{"compound": "SrNaIn2", "space_group": "Fm-3m", "system": "-2.4% uniaxial strain along [110]", "method": "r2SCAN meta-GGA", "remark": "without LO-TO splitting", "maximum zone-center phonon frequency (no LO-TO splitting) [cm-1]": 161}
{"compound": "PdAu intermetallic", "space_group": "R-3m", "method": "GGA-PBEsol", "crystal density [g/cc]": 16.00, "average nearest-neighbour interatomic distance [angstrom]": 2.806, "unit cell dimension a [angstrom]": 2.820, "unit cell dimension c [angstrom]": 13.71, "⟨dNN⟩ (Pd site, 12-fold coordination) [angstrom]": 2.813}
{"compound": "lead mercury sulfide PbHgS2", "space_group": "R3m", "method": "GGA-PBE", "hole effective mass (harmonic mean over directions) [m_0]": 0.739}
{"compound": "W3Nb intermetallic", "space_group": "P2/m", "method": "PET-OMAD-S (machine-learned potential)", "cell volume per atom [Å^3/atom]": 16.1}
{"compound": "SnWS3Se", "space_group": "P3m1", "system": "+1% biaxial strain in the (0001) plane", "method": "PBE+D3(BJ)", "cell volume per atom [Å^3/atom]": 20.4}
{"compound": "SrCo2O3", "space_group": "Cmmm", "system": "+1.6% biaxial strain in the (010) plane", "method": "GGA-PBE", "unit cell dimension a [angstrom]": 3.896, "unit-cell parameter b [angstrom]": 11.29, "unit cell dimension c [angstrom]": 3.743, "crystal density [g/cc]": 5.114, "average nearest-neighbour interatomic distance [angstrom]": 1.992, "shortest Co–neighbor distance in the first coordination shell [angstrom]": 1.836}
{"compound": "β-NaS", "system": "+2% biaxial strain in the (0001) plane", "method": "HSE06@PBE", "theoretical minimum direct band gap [eV]": 2.389}
{"compound": "Mn", "space_group": "I4/mmm", "system": "at 6 GPa", "method": "MEAM (force field)", "relative enthalpy ΔH vs. the body-centered cubic structure [meV atom⁻¹]": -8.170}
{"compound": "defect chalcopyrite CdAl2Se4", "space_group": "I-4", "system": "+0.8% biaxial strain in the (001) plane", "method": "GGA-PBEsol", "theoretical band gap [eV]": 2.01, "experiment": "unstrained CdAl2Se4 (I-4): band gap = 3.07 eV (single crystal, 85 K, transmittance and reflectance)"}
{"compound": "alpha-GeTe", "space_group": "R3m", "system": "-0.8% biaxial strain in the (11-20) plane", "method": "GGA-PBEsol", "unit cell dimension a [angstrom]": 4.141, "unit cell dimension c [angstrom]": 10.41, "crystal density [g/cc]": 6.416, "average nearest-neighbour interatomic distance [angstrom]": 2.818, "shortest Ge–neighbor distance in the first coordination shell [angstrom]": 2.818, "d_max from Ge to its first coordination shell [angstrom]": 3.115, "experiment": "unstrained GeTe (R3m): density = 6.14 g/cm³; unstrained GeTe (rhombohedral, R3m): a = 4.164, c = 10.69 Å (298 K, hexagonal axes)"}
{"compound": "PdPtGeSi", "space_group": "Pm", "system": "-3.6% uniaxial strain along [001], other dimensions held", "method": "GGA-PBE", "density of states N(E) averaged over approximately EF ± 0.4 eV [states/eV per atom]": 0.270, "strain energy [meV atom⁻¹]": 16.12, "uniaxial normal stress (compression negative) [GPa]": -9.253}
{"compound": "In2TeSe", "space_group": "Cm", "system": "-2.4% uniaxial strain along [100]", "method": "PBE+D4", "theoretical band gap [eV]": 0.32}
{"compound": "WSSe", "system": "2D form, -1.5% biaxial strain in its plane", "method": "GGA-PBEsol", "strain energy [meV atom⁻¹]": 7.666, "mean in-plane stress (σxx + σyy)/2 (negative in compression) [N/m]": -2.700}
{"compound": "TiAl2", "space_group": "Fm-3m", "system": "on the lattice of PtAl2", "method": "GGA-PBEsol", "average nearest-neighbour interatomic distance [angstrom]": 2.557, "⟨dNN⟩ (Ti site, 8-fold coordination) [angstrom]": 2.557}
{"compound": "Ti4Hf4CN7", "space_group": "Amm2", "method": "MACE-MPA-0 (machine-learned potential)", "compression modulus [GPa]": 263}
{"compound": "TiNbAl4", "space_group": "Amm2", "method": "PET-OMAD-S (machine-learned potential)", "ΔEf [eV atom⁻¹]": -0.35}
{"compound": "alpha-NiS", "space_group": "P63/mmc", "method": "DFT-LDA", "cell volume per atom [Å^3/atom]": 12.4, "experiment": "volume = 13.60 Å³/atom (diffraction)"}
{"compound": "magnesium cadmium tin oxide MgCdSn2O6", "space_group": "R3", "method": "SevenNet-l3i5+D3(BJ) (machine-learned potential)", "compression modulus [GPa]": 139}
{"compound": "In2GaYN4", "space_group": "Pm", "system": "at 3 GPa", "method": "optB88-vdW", "hole effective mass (harmonic mean over directions) [m_0]": 2.012}
{"compound": "yttrium copper selenide YCuSe2", "space_group": "P2_1/c", "system": "+1.5% biaxial strain in the (100) plane", "method": "GGA-PBEsol", "electron effective mass m* [m_0]": 0.20}
{"compound": "TaNbAsSb", "space_group": "Pc", "method": "GGA-PBE", "crystal density [g/cc]": 9.962, "average nearest-neighbour interatomic distance [angstrom]": 2.680, "unit cell dimension a [angstrom]": 5.102, "unit-cell parameter b [angstrom]": 5.111, "unit cell dimension c [angstrom]": 6.537, "interaxial angle β in the conventional cell [degrees]": 113.0}
{"compound": "cobalt telluride CoTe2", "space_group": "P-3m1", "method": "r2SCAN+rVV10", "remark": "doubtful: it includes the strain energy of another functional's geometry", "ΔEf [eV atom⁻¹]": -0.19, "experiment": "CoTe2 (Pnnm): formation enthalpy = -19.5 kcal/mol (measured at 603-723 K, corrected to 298 K with estimated heat capacity change, emf cell)"}
{"compound": "layered LiNiO2", "system": "+1.6% biaxial strain in the (0001) plane, other dimensions held", "method": "PET-OMat-S (machine-learned potential)", "strain energy [meV atom⁻¹]": 4.215, "mean biaxial stress (tension positive) [GPa]": 4.657}
{"compound": "GeSc2Se2Te2", "space_group": "I-4m2", "system": "-0.8% biaxial strain in the (001) plane", "method": "r2SCAN meta-GGA", "theoretical minimum direct band gap [eV]": 0.557}
{"compound": "chalcopyrite CuGaSe2", "method": "PBE+D3(BJ)", "cell volume per atom [Å^3/atom]": 21.8, "experiment": "volume = 21.76 Å³/atom (293 K, diffraction)"}
{"compound": "InGaS2", "space_group": "P63mc", "system": "+3% biaxial strain in the (0001) plane, other dimensions held", "method": "PBE0@PBE", "theoretical band gap [eV]": 1.98}
{"compound": "lead titanium ruthenium oxide Pb2TiRuO6", "space_group": "P4/mmm", "method": "HSE06 hybrid DFT", "remark": "doubtful: a missing or small moment may come from starting with too little spin, or none", "net spin moment [μB per atom]": 0.00}
{"compound": "Sc2Ge2Se2S3", "space_group": "P3m1", "system": "+0.5% biaxial strain in the (0001) plane", "method": "rVV10", "unit cell dimension a [angstrom]": 3.894, "unit cell dimension c [angstrom]": 15.57, "crystal density [g/cc]": 3.975, "average nearest-neighbour interatomic distance [angstrom]": 2.683, "shortest Ge–neighbor distance in the first coordination shell [angstrom]": 2.745, "d_max from Ge to its first coordination shell [angstrom]": 2.840}
{"compound": "ZrWSiN", "space_group": "R3m", "system": "at 5 GPa", "method": "DFT-LDA", "density of states N(E) averaged over approximately EF ± 0.2 eV [states/eV per atom]": 0.599, "average vF [10⁵ m/s]": 3.646}
{"compound": "indium gallium aluminum arsenide In3Ga3Al2As8", "space_group": "P3m1", "system": "+2.4% biaxial strain in the (0001) plane, other dimensions held", "method": "GGA-PBE", "strain energy [meV atom⁻¹]": 12.20, "mean biaxial stress (tension positive) [GPa]": 3.045}
{"compound": "PtSSe", "system": "2D form, +2% biaxial strain in its plane", "method": "GGA-PBE", "average nearest-neighbour interatomic distance [angstrom]": 2.455, "vertical height h between the lowest and highest atoms [angstrom]": 2.550, "shortest Pt–neighbor distance in the first coordination shell [angstrom]": 2.421, "d_max from Pt to its first coordination shell [angstrom]": 2.538}
{"compound": "Sc3InN4", "space_group": "Pm-3m", "system": "at 20 GPa", "method": "r2SCAN meta-GGA", "lowest zone-center optical phonon frequency (negative if imaginary) [cm-1]": 174.3}